Calculated properties

At the DFT-PBEsol level, ordered Cs0.25Rb0.75CaAs0.5Sb0.5 (I4mm) shows a V/N of 37.3 Å3/atom.

According to DFT (r2SCAN), KScHf2O6 (Imm2) has a V/N of 12.7 Å3/atom.

At the PET-MAD-S 1.6 (machine-learned potential) level, Nb3WMo4 (P4/mmm) shows a V/N of 16.6 Å3/atom.

According to DFT-PBEsol, CaInLiS3 (C2/m) has a V/N of 19.6 Å3/atom.

As measured, GeTe (Fm-3m) has a volume of 26.81 Å³/atom (diffraction). At the vdW-DF3-opt2 level, GeTe (P3m1) shows a V/N of 30.3 Å3/atom.

At the DFT (r2SCAN) level, Al6PAs5 (P-4m2) (under 2 GPa) shows a V/N of 21.9 Å3/atom.

At the hybrid DFT (HSE06) level, ZrRuFePb (F-43m) shows a V/N of 16.4 Å3/atom.

At the DFT (LDA) level, Zn6S2Te3Se (P1) shows a V/N of 23.6 Å3/atom.

At the PET-OMAD-S (machine-learned potential) level, K4AuBr2Cl (P2/m) shows a V/N of 34.4 Å3/atom.

In experiments on Ag3AuTe2 (I4132), the volume is 23.30 Å³/atom (diffraction). According to PET-OMAD-S+D3(BJ) (machine-learned potential), Ag3AuTe2 (R32) has a V/N of 26.7 Å3/atom.

When Sc2Si2O7 (C2/m) at ambient pressure is measured, the volume is 11.47 Å³/atom (diffraction). According to vdW-DF, pyrochlore Sc2Si2O7 (under 8 GPa) has a V/N of 9.3 Å3/atom.

At the optB88-vdW level, Zr2As (P-62m) shows a V/N of 20.0 Å3/atom.